First-principles data

Within r2SCAN+rVV10, C7H5Cl2NO (Cc) is found to have an average volume per atom of 11.8 Å3/atom. Experimentally, it has a volume of 12.56 Å³/atom (213 K, diffraction).